Calculated properties

r²SCAN run on Zr2Co (I4/mcm, #140) finished: formation energy = -0.17 eV per atom; vs observed: formation enthalpy = -79.3 kJ/mol, or -0.274 eV per atom (by direct synthesis calorimetry)
HSE run on SrCu2SiS4 (P3121) finished: calculated band gap = 3.30 eV; vs observed: band gap = 3.04 eV (powder, 295 K, diffuse reflectance)
r²SCAN run on pyrochlore yttrium hafnate (Fd-3m, #227) finished: bulk modulus = 182 GPa
r²SCAN+rVV10 run on F-43m titanium nickel tin (100) with a Fm-3m sodium bromide (100) overlayer finished: work of separation = 0.855 J/m², shortest distance across = 2.62 Å, interface dipole = -1.95 eV
r²SCAN+rVV10 run on Pnma strontium hafnate (010) with a Cmcm V2B3(010) overlayer finished: shortest distance across = 1.96 Å, interface dipole = 0.795 eV
r²SCAN+rVV10 run on Fm-3m calcium oxide (100) with a P6/mmm scandium diboride (10-11) overlayer finished: shortest distance across = 2.19 Å, interface dipole = 1.94 eV
a dielectric-dependent hybrid with spin–orbit coupling run on interface of β-Al0.25In0.25Ga1.5O3 with β-Al1.25In0.25Ga0.5O3 (substrate: β-Al0.25In0.25Ga1.5O3(−201)) finished: electron barrier from the first layer into the second = 0.631 eV, calculated first layer's gap = 4.95 eV, calculated second layer's gap = 5.84 eV
r²SCAN+rVV10 run on Im-3m chromium(100) with a Fm-3m gold(100) overlayer finished: work of separation = 3.71 J/m², shortest distance across = 2.76 Å, contact potential = 1.23 eV
r²SCAN run on Ti4Mn3Fe5 (P-6m2), partner: Zn(0001), face: (0 0 1) finished: work of adhesion to Zn(0001) by r2SCAN = 3.29 J/m²
r²SCAN+rVV10 run on F-43m zinc sulfide (110) with a Cmcm Pd3Te2(010) overlayer (remark: this method failed a lab check: work of separation) finished: work of separation = 0.691 J/m²
r²SCAN+rVV10 with HSE06 band edges run on P63mc aluminum nitride (10-10) with a Pm-3m MgAg(110) overlayer (remark: this method failed a lab check: a barrier's change between two metals on one substrate) finished: electron barrier = 2.96 eV, hole barrier = 2.68 eV
r²SCAN+rVV10 with HSE06 band edges run on Im-3m Mo(110) on P-31m CaSb2O6(11-20) (remark: this method failed a lab check: a barrier's change between two metals on one substrate) finished: electron barrier = 0.430 eV, hole barrier = 4.37 eV
r²SCAN run on Ta5Ga2N(114) surface (I4/mmm, #139) finished: surface energy = 2.03 J/m²
r²SCAN+rVV10 run on P-3m1 CaO2H2(0001) on Fm-3m ThO2(111) finished: work of separation = 0.681 J/m², shortest distance across = 1.62 Å, interface dipole = -1.31 eV
r²SCAN+rVV10 with HSE06 band edges run on Pnma MoO3(100) on P-31m SrSb2O6(10-12) finished: valence offset (film less substrate) = -0.865 eV, conduction offset (film less substrate) = -2.52 eV
r²SCAN+rVV10 run on Pbcm lead(II) oxide (100) with a Fm-3m palladium(111) overlayer (remark: this method failed a lab check: work of separation) finished: work of separation = 1.29 J/m²
r²SCAN+rVV10 run on Fm-3m barium telluride (100) with an I4/mmm tungsten disilicide (001) overlayer finished: shortest distance across = 2.67 Å, interface dipole = 1.34 eV
r²SCAN+U run on 3R-copper(I) aluminate finished: volume = 9.9 Å³ per atom; vs observed: volume = 10.04 Å³/atom (diffraction)
HSE06 with spin–orbit coupling run on interface of InAs0.5P0.5 with In0.625Al0.375P (substrate: InP(001)) finished: electron barrier from the first layer into the second = 0.733 eV, hole barrier from the first layer into the second = 0.369 eV, calculated first layer's gap = 0.834 eV, calculated second layer's gap = 1.94 eV
r²SCAN+rVV10 with HSE06 band edges run on Fm-3m calcium telluride (100)/Pna21 cadmium diphosphide (010) interface finished: valence offset (film less substrate) = -0.770 eV, conduction offset (film less substrate) = -0.863 eV
HSE06 with spin–orbit coupling run on interface of gallium antimonide with In0.125Al0.125Ga0.75Sb (substrate: GaSb(001)) finished: electron barrier from the first layer into the second = 0.0401 eV, hole barrier from the first layer into the second = 0.00457 eV, calculated first layer's gap = 0.589 eV, calculated second layer's gap = 0.634 eV
r²SCAN+rVV10 run on R-3m copper gallium oxide (01-12) with a Fm-3m titanium nitride (100) overlayer (remark: this method failed a lab check: work of separation) finished: work of separation = 1.80 J/m²
r²SCAN+rVV10 run on P42/mnm tin dioxide (101) with an I4/mmm titanium trialuminide (101) overlayer finished: shortest distance across = 1.75 Å, interface dipole = -1.14 eV
r²SCAN+rVV10 run on Fm-3m NaF(100) on P21 HfZrO4(001) [ferroelectric hafnia (100)] finished: work of separation = 0.834 J/m², shortest distance across = 2.17 Å, interface dipole = -2.63 eV